First-principles data

tetragonal SnPbSeTe (P4/mmm), +3% uniaxial strain along [001] by LDA => volume 29.7 Å³/atom
rock-salt LiCl (Fm-3m), +1% biaxial strain in the (001) plane by PBE+D4 (remark: without LO-TO splitting) => top optical phonon 215 cm-1; vs experimental value: LiCl (Fm-3m): highest zone-centre phonon = 201 cm⁻¹ (film, far-infrared transmission)
orthorhombic TlAlPAs (Pmn2<sub>1</sub>) by GGA-PBEsol => bulk modulus 63 GPa
cubic SrCaZr<sub>2</sub>O<sub>6</sub> (Fm-3m) by MACE-MPA-0 (machine-learned potential) => shear modulus (Hill average) 84.49 GPa, Young's modulus (Hill average) 215.4 GPa, elastic constant C11 322.2 GPa, elastic constant C12 77.72 GPa, elastic constant C44 65.73 GPa, Poisson's ratio (Hill average) 0.275
monoclinic MnFeCo<sub>2</sub>Ni<sub>4</sub> (C2/m), -2.4% uniaxial strain along [001] by PET-OMat-S (machine-learned potential) => energy relative to the unstrained cell 5.149 meV/atom, uniaxial stress, positive in tension -6.504 GPa
trigonal W<sub>4</sub>S<sub>7</sub>Se (P3m1), +2.4% biaxial strain in the (0001) plane, other dimensions held by GFN1-xTB (tight binding) => energy relative to the unstrained cell 14.17 meV/atom, mean in-plane stress, positive in tension 5.225 GPa
TlIn (P4/mmm) by PET-MAD-S 1.6 (machine-learned potential) => energy relative to the R-3m order -2.358 meV/atom
CaMg2Sb2 (P-3m1), +2.4% uniaxial strain along [1-100], other dimensions held by GGA-PBE (remark: doubtful) => mean electronic relative permittivity 10.76, long-wavelength refractive index (mean over directions) 3.280
Nb3Mo3CoAg (R3) by GGA-PBE => density of states within about 0.2 eV of the Fermi level 1.144 states/eV per atom, spin polarisation near the Fermi level 10.47 %, largest spin moment on one atom 0.966 μB
4H-Ge (P63/mmc), at 3 GPa by PBE0 => computed band gap 1.32 eV
geikielite (magnesium titanate), at 6 GPa by r²SCAN+rVV10 => computed smallest direct gap 4.166 eV; vs experimental value: MgTiO3 (R-3) at ambient pressure: band gap = 3.7 eV (298 K)
monoclinic MgBi<sub>2</sub>SnO<sub>6</sub> (Cm) by PET-MAD-S 1.6 (machine-learned potential) => volume 13.8 Å³/atom
orthorhombic AgTlTe (Pnma) by GGA-PBEsol => shear modulus (Hill average) 12.05 GPa, Young's modulus (Hill average) 33.24 GPa, Poisson's ratio (Hill average) 0.380, longitudinal speed of sound in a polycrystal 2.615 km/s, transverse speed of sound in a polycrystal 1.152 km/s
trigonal Ti<sub>3</sub>Ta<sub>5</sub>C<sub>4</sub> (P3m1), -0.5% uniaxial strain along [0001] by GGA-PBE (remark: doubtful: the average over energy may be far from the value at the Fermi level itself, and can even change the other way) => density of states within about 0.4 eV of the Fermi level 0.616 states/eV per atom
Ni3Sn2Sb2 (C2/m), -1.5% uniaxial strain along [001] by r²SCAN => density of states within about 0.2 eV of the Fermi level 0.396 states/eV per atom, energy relative to the unstrained cell 1.471 meV/atom, uniaxial stress, positive in tension -1.756 GPa
D022 TaAl3 (I4/mmm), +2% uniaxial strain along [110], other dimensions held by PET-OMat-S (machine-learned potential) => energy relative to the unstrained cell 5.229 meV/atom, uniaxial stress, positive in tension 5.146 GPa
orthorhombic scandium tantalate (Cmmm), +1.6% biaxial strain in the (001) plane by GGA-PBEsol => mean in-plane stress, positive in tension 5.401 GPa
tetragonal Cd<sub>2</sub>SSe (P4/mmm), at 6 GPa by LDA => volume 19.2 Å³/atom
monoclinic Al<sub>3</sub>P<sub>2</sub>As (Cm) by GFN1-xTB (tight binding) => shear modulus (Hill average) 34.66 GPa, Young's modulus (Hill average) 89.04 GPa, Poisson's ratio (Hill average) 0.284, Vickers hardness (empirical estimate) 5.234 GPa, longitudinal speed of sound in a polycrystal 6.397 km/s, transverse speed of sound in a polycrystal 3.511 km/s
orthorhombic NaLaHf<sub>2</sub>O<sub>6</sub> (Cmmm) by GGA-PBE => volume 13.7 Å³/atom
hexagonal EuCrAl<sub>3</sub> (P6<sub>3</sub>/mmc) by PBE+U => net moment 0.00 μB/atom
orthorhombic TiSiC<sub>2</sub> (Ima2) by PBE0 (remark: doubtful: it includes the strain energy of another functional's geometry) => energy relative to the R3m order 24.13 meV/atom
rhombohedral Mg<sub>2</sub>PCl (R3m) by RPBE => computed smallest direct gap 0.536 eV
CuScO2 (P3m1), at 4 GPa by PBEsol+U (remark: doubtful: so small a gap may close between the k-points) => computed band gap 0.09 eV; vs experimental value: CuScO2 (phase not stated) at ambient pressure: optical gap = 3.3 eV
tetragonal sodium lanthanum titanate (P4/mmm) by WC (remark: doubtful: it includes the strain energy of another functional's geometry) => energy of formation -3.22 eV/atom
tetragonal CdSnO<sub>2</sub> (P4/nmm) by PBE+D3(BJ) => hole mass (harmonic mean over directions) 0.800 m_e
rhombohedral Ga<sub>4</sub>Al<sub>3</sub>N<sub>3</sub>As<sub>4</sub> (R3m) by GGA-PBE => energy of formation -0.23 eV/atom
monoclinic Cu<sub>2</sub>InGaO<sub>4</sub> (P2/m), -3% uniaxial strain along [100], other dimensions held by PBEsol+D3(BJ) => mean electron mass 0.50 m_e
ZrTi3Si8 (Pmm2) by PBE+SOC => computed band gap 0.00 eV
tetragonal indium (I4/mmm) by r²SCAN+SOC => elastic constant C44 8.93 GPa; vs experimental value: C44 = 6.52 GPa (tetragonal, single crystal)
monoclinic FeNbSe<sub>4</sub> (Cm) by PBE+D3(BJ) => volume 19.6 Å³/atom
SnSiGe2 (Pm), +1.5% biaxial strain in the (100) plane, other dimensions held by r²SCAN => computed band gap 0.00 eV